Calculated properties

At the r2SCAN level, Gd4Zr3O12 [P-1] shows a pressure derivative of the band gap of 2.0 meV/GPa, a calculated band gap volume deformation potential of -0.33 eV, a calculated a_V (lowest direct gap) of -0.49 eV, a volume scaling exponent of the magnetic moment of 0.02 and a bulk modulus −V(∂P/∂V) of 165 GPa.
According to r2SCAN+rVV10, RbPbLaCl6 [P-31c] has a pressure derivative of the band gap of 2.4 meV/GPa, a calculated band gap volume deformation potential of -0.03 eV, a calculated a_V (lowest direct gap) of -0.10 eV and a bulk modulus −V(∂P/∂V) of 12.4 GPa.
According to r2SCAN+U, cobalt(II) niobate [P4₂/mnm] has a pressure derivative of the band gap of -6.3 meV/GPa, a calculated band gap volume deformation potential of 1.22 eV, a calculated a_V (lowest direct gap) of 0.46 eV, a volume scaling exponent of the magnetic moment of 0.09 and a bulk modulus −V(∂P/∂V) of 194 GPa.
At the r2SCAN level, K₃SiF₇ [P4/mbm] shows a pressure derivative of the band gap of 155 meV/GPa, a calculated band gap volume deformation potential of -5.50 eV, a calculated a_V (lowest direct gap) of -5.50 eV and a bulk modulus −V(∂P/∂V) of 35.4 GPa.
At the r2SCAN+U level, ZnCoO₃ [P1̄] shows a pressure derivative of the band gap of -11.4 meV/GPa, a calculated band gap volume deformation potential of 2.14 eV, a calculated a_V (lowest direct gap) of 2.25 eV, a volume scaling exponent of the magnetic moment of 1.00 and a bulk modulus −V(∂P/∂V) of 188 GPa.
According to r2SCAN, La₂(HPO₃)₃ [Pnma] has a pressure derivative of the band gap of 66.4 meV/GPa, a calculated band gap volume deformation potential of -4.36 eV, a calculated a_V (lowest direct gap) of -4.48 eV and a bulk modulus −V(∂P/∂V) of 65.7 GPa.
At the r2SCAN level, Lu₄Zr₃O₁₂ [P1] shows a pressure derivative of the band gap of -5.3 meV/GPa, a calculated band gap volume deformation potential of 0.98 eV, a calculated a_V (lowest direct gap) of -0.28 eV and a bulk modulus −V(∂P/∂V) of 185 GPa.
Measurements on MgSO4 (Cmcm) find a bulk modulus of 64.11 GPa (neutron powder diffraction to 6.4 GPa at room temperature). According to r2SCAN, beta-anhydrous magnesium sulfate has a pressure derivative of the band gap of 85.9 meV/GPa, a calculated band gap volume deformation potential of -6.29 eV, a calculated a_V (lowest direct gap) of -6.42 eV and a bulk modulus −V(∂P/∂V) of 73.2 GPa.